Computed values

Compound  Symmetry  Case  Functional  Remark  Theoretical band gap [eV]  expt.
YSc4GaN6  P2/m  +4.5% uniaxial strain along [100]  GGA-PBEsol  -  0.20  -
monoclinic Sr₂ZnPBi  P2₁/m, no. 11  -  TM  -  0.34  -
monoclinic Cd₈S₆TeSe  Pm, no. 6  -  WC  -  0.91  -
rhombohedral CdZn₅S₄Te₂  R3, no. 146  -  r²SCAN  -  1.57  -
orthorhombic V₂MoO₈  Cmm2, no. 35  uniaxial [100] strain of -0.75%  DD-r2SCANH  -  2.32  -
hexagonal ε-NbN  -  external pressure of 6 GPa  HSE  -  0.00  NbN (phase not stated) at ambient pressure: band gap = 0 eV (a metal, no gap)
GdMnRuGe2  I-4m2  +3% biaxial strain in the (001) plane  GGA-PBEsol  -  0.00  -
scheelite LuNbO₄  -  -  HSE  -  5.50  -
tetragonal ordered Hf₀.₂Ti₀.₈N  I4/mmm, no. 139  +2.25% strain along the [110] axis, no transverse cell relaxation  r²SCAN  -  0.00  -
Nb2WReS8  Pmm2  -  HSE  -  0.00  -
orthorhombic CSe₂  Cmce, no. 64  -  HSE12s  -  2.50  -
hexagonal Zr₆AuBi₂  P-62m, no. 189  -  WC  -  0.00  -
trigonal InGa₃SbAs₃  P3m1, no. 156  -  HSE  -  0.33  -
beta-Mn₂V₂O₇  -  -  PBEsol+DMFT  -  2.59  band gap = 1.75 eV (beta, monoclinic thortveitite-like, powder, UV-vis diffuse reflectance)
GaAl4BP6  Cm  +1% uniaxial strain along [010]  evGW0@r2SCAN  -  2.05  -
monoclinic Ag₂ZnGeSSe₃  Cm, no. 8  -  HSE  -  1.01  -
orthorhombic BaSeBr  Immm, no. 71  using the BaSBr cell parameters  r2SCANh  -  2.60  -
rhombohedral B₂Al₅P₇  R3m, no. 160  external pressure of 6 GPa  TPSS  -  0.97  -
tetragonal Sr₂Ca₂Sb₂Se  I4/mmm, no. 139  -  r2SCAN+rVV10  -  1.06  -
monoclinic Mg₂Cd₃ZnS₆  P2/m, no. 10  uniaxial [001] strain of -1%  GGA-PBEsol  doubtful: the gap is so narrow that the bands may be crossed or inverted  0.09  -
tetragonal ordered ZnS₀.₂Te₀.₈  I-4, no. 82  -  GW (G₀W₀@r2SCAN)  -  2.47  -
monoclinic Rb₂KNaCu₂As₂  Pm, no. 6  -  HSE  -  1.45  -
trigonal Mg₂CdZnS₄  P3m1, no. 156  biaxial ε_∥ = +1.2%, (0001) plane  GW (G₀W₀@r2SCAN)  -  3.34  -
trigonal TiSn₂S₄Se₂  P-3m1, no. 164  -  B3PW91  -  1.53  -
orthorhombic Ba₃Ge₂Si₂  Immm, no. 71  biaxial ε_∥ = +2.25%, (001) plane  BLYP  -  0.00  -
monoclinic Co₃Ag₂Cu  C2/m, no. 12  -  PBEsol+DMFT  -  0.00  -
trigonal ordered GaP₀.₅Sb₀.₅  P3m1, no. 156  ordered P3m1 structure with 25% unlike-atom pairs  HISS+SOC  -  0.00  -
tetragonal TiRu₃  I4/mmm, no. 139  -  r²SCAN  -  0.00  -
tetragonal Ti₈Cr  I4/mmm, no. 139  -  HSE  -  0.00  -
trigonal ordered In₀.₅Al₀.₅As  P3m1, no. 156  biaxial ε_∥ = -2%, (11-20) plane  evGW0@r2SCAN  -  1.61  -
Cu3Se2  R32  -  r2SCAN+SOC  -  0.00  -
PdFeCl4  I-4  spins 90° spiral  HSE  -  1.73  -